Q: What does r2SCAN+SOC give for Na2CdSiS3Te in Cm?
A: The calculated minimum direct band gap is 2.104 eV.

Task: estimate the LDA (VWN) result for NiAlP in F4̄3m.
Answer: density of states within about 0.2 eV of the Fermi energy 0.189 states/eV per atom and mean magnitude of the group velocity on the Fermi surface 4.945 10⁵ m/s

Q: What does r2SCAN meta-GGA give for MgTiRhAl in F-43m?
A: The mass per unit volume is 5.561 g/cm³, the mean nearest-neighbor separation is 2.696 angstrom, the lattice parameter a is 6.226 angstrom and the ⟨d⟩ from the Al site to its 8 NNs is 2.696 angstrom.

Q: What does r2SCAN meta-GGA give for ScSbSe3 in P21/m (-2% uniaxial strain along [100])?
A: The calculated minimum direct band gap is 1.081 eV.

Task: estimate the PBEsol+D3(BJ) result for cubic SrCl₂ (-2.4% uniaxial strain along [110], other dimensions held).
Answer: lowest zone-center optical phonon frequency (negative if imaginary) 158.3 cm-1

Task: estimate the DFT-LDA result for HfTiNi₂Ge₄ in P4mm (at 10 GPa).
Answer: density of states within about 0.2 eV of the Fermi energy 0.644 states/eV per atom

Task: estimate the DFT (PBEsol) result for Ge3SeTe2 in Immm.
Answer: K0 59 GPa

Task: estimate the HSE06 hybrid DFT result for AgTlInAlF₆ in F4̄3m (remark: doubtful: the cell and its end members may not have kept one structure).
Answer: mixing energy relative to AgTl₂AlF₆ and AgIn₂AlF₆ in the Fm3̄m structure -0.058 meV per atom

Task: estimate the DFT-LDA result for TiAg in Pmma (remark: doubtful: it includes the strain energy of another functional's geometry).
Answer: formation enthalpy 0.08 eV atom⁻¹
Experiment gives TiAg (P4/nmm) a formation enthalpy of -3.199 kJ/mol (powder, direct synthesis calorimetry).

Q: What does PET-OMat-S (machine-learned potential) give for Cu2In3 in P-3m1?
A: The average volume per atom is 20.1 Å³/atom.

Task: estimate the WC result for ScCu₄In in F4̄3m.
Answer: average volume per atom 14.2 Å³/atom

Task: estimate the PET-OMat-S (machine-learned potential) result for V₂Pd₈NiRu in C2/m (+0.8% uniaxial strain along [010]) (remark: without LO-TO splitting).
Answer: highest phonon wavenumber at q = 0 (without LO–TO splitting) 230 cm-1

Task: estimate the PET-OMat-S (machine-learned potential) result for ScCuSnS₃ in Ama2 (remark: without LO-TO splitting).
Answer: highest phonon wavenumber at q = 0 (without LO–TO splitting) 289 cm-1

Task: estimate the r2SCAN meta-GGA result for BaZrO₃ in I4/mcm (+3% shear strain between [110] and [001]).
Answer: lowest zone-center optical phonon frequency (negative if imaginary) 37.48 cm-1, orientationally averaged electronic relative permittivity εr,∞ 4.490 and mean long-wavelength refractive index 2.119
When unstrained BaZrO3 (Pm-3m) is measured, the electronic permittivity is 4.

Task: estimate the PET-OMat-S (machine-learned potential) result for ordered Hf₀.₅Ti₀.₅N in Pmmn.
Answer: lowest zone-center optical phonon frequency (negative if imaginary) 120.0 cm-1

Q: What does MS-PBEl give for Si2SnGe in Cc?
A: The average volume per atom is 24.1 Å³/atom.

Q: What does HSE12s give for fluorite-type PtAl₂ in Fm3̄m?
A: The density of states within about 0.2 eV of the Fermi energy is 0.337 states/eV per atom and the mean magnitude of the group velocity on the Fermi surface is 11.71 10⁵ m/s.

Q: What does r2SCAN meta-GGA give for chalcopyrite AgAlSe2 in I-42d?
A: The K0 is 60 GPa.

Task: estimate the mBEEF result for Pd7Hg in Fm-3m.
Answer: average volume per atom 15.3 Å³/atom

Task: estimate the HSE06 hybrid DFT result for AgLu₂AsSe₂ in I4̄m2.
Answer: calculated minimum direct band gap 2.499 eV

Q: What does WC give for Sr₃SbBr₃ in Pm3̄m?
A: The lowest zone-center optical phonon frequency (negative if imaginary) is 36.94 cm-1.

Task: estimate the r2SCAN meta-GGA result for TiMoSi in Ima2.
Answer: density of states within about 0.4 eV of the Fermi energy 0.710 states/eV per atom, highest phonon frequency at q = 0 for the cell used in the calculation 467.2 cm-1 and mixing energy relative to Ti₂Si and Mo₂Si in the I4/mcm structure -60.73 meV per atom

Task: estimate the HSE06 hybrid DFT result for AuIn₂ in Fm3̄m (-0.8% uniaxial strain along [111]).
Answer: density of states within about 0.2 eV of the Fermi energy 0.305 states/eV per atom, mean magnitude of the group velocity on the Fermi surface 13.80 10⁵ m/s, E(ε) − E(0) 0.256 meV per atom and uniaxial stress (+ tensile, − compressive) -0.530 GPa

Task: estimate the optB86b-vdW result for ordered Sn₀.₅Ge₀.₅ in P6̄m2 (+0.75% uniaxial strain along [0001]).
Answer: calculated E_gap 0.00 eV